First-principles data

Q: What does r²SCAN give for Cs3RbO2 (R-3m)?
A: The mass per unit volume is 4.28 g cm⁻³, the energy above the convex hull of competing phases is 11 meV per atom and the cohesive energy per atom is 2.50 eV per atom.

Q: What does BSE on r2SCAN give for NH4ClO3 (R3m)?
A: The Bethe-Salpeter exciton binding energy Eb of the first Cl 1s absorption peak is 5.2 eV.

Task: estimate the r2SCAN+rVV10 with independent particles and G0W0's gap result for orthorhombic MgInCl3 (Pnma) (gap: G0W0, wavelength: 230, thickness: 500).
Answer: polarization-dependent absorption edge shift 1.19 eV, optical absorption coefficient α at 230 nm 16.74 per μm, ion-clamped dielectric constant within the independent-particle approximation (IPA) 3.72 and Abbe number (νd) 22.5

Q: What does r2SCAN+rVV10 give for trigonal HfSeS (P3m1)?
A: The V/N is 23.8 A^3/atom.

Task: estimate the r²SCAN result for monoclinic BaGa2Ge2O8 (C2/c).
Answer: V/N 15.8 A^3/atom
Experimentally, it has a volume of 15.65 Å³/atom (diffraction).

Q: What does r2SCAN+rVV10 give for rhombohedral PtZrSe4 (R-3m)?
A: The energy above the convex hull of competing phases is 14 meV per atom.

Q: What does r2SCAN+rVV10 give for orthorhombic Cs3AuTe2 (Ibam)?
A: The net spin moment is 0.00 Bohr magnetons per atom.

Q: What does DD-r2SCANH give for tetragonal CaSiO3 perovskite (I4/mcm)?
A: The theoretical band gap is 7.68 eV.

Q: What does r2SCAN+rVV10 give for PbBi2S4 (R-3m) (remark: without LO-TO splitting)?
A: The maximum zone-center phonon frequency (no LO-TO splitting) is 261 cm^-1.

Task: estimate the r²SCAN result for orthorhombic Ti2NbSb (Ama2).
Answer: net spin moment 0.41 Bohr magnetons per atom

Task: estimate the r2SCAN+rVV10 result for monoclinic Na2ZrO3 (C2/c).
Answer: electron effective mass m* 1.41 m_0

Task: estimate the r2SCAN+D4 result for zircon-type LuPO4.
Answer: V/N 11.4 A^3/atom
In the lab, it shows a volume of 11.44 Å³/atom (298 K, diffraction).

Task: estimate the r²SCAN result for hexagonal Lu3CuSiS7 (P6_3) (remark: without LO-TO splitting).
Answer: maximum zone-center phonon frequency (no LO-TO splitting) 545 cm^-1

Q: What does r²SCAN give for LiSnBi (F-43m) (wavelength: 250, thickness: 10)?
A: The minimum ħω_p over polarizations is 2.50 eV, the ωp,mid/ωp,max (principal values) is 1, the photon-energy span of the optically clear window above the lowest-lying plasmon mode is 0.23 eV, the reflectance (250 nm) is 9 %, the plasmonic FOM (−Re ε/Im ε) at 250 nm is 0.00 and the lightness L* is 98.

Task: estimate the r²SCAN result for hexagonal VNiSb (P6_3/mmc).
Answer: hyperbolic window width ΔE 0.00 eV, C* (CIE L*C*h) 3, lightness L* 76, a* (+ red, − green) 0.00, color coordinate b* 3 and minimum ħω_p over polarizations 2.44 eV

Q: What does r²SCAN give for triclinic BaSr(TeO3)2 (P1)?
A: The theoretical minimum direct energy gap is 4.08 eV.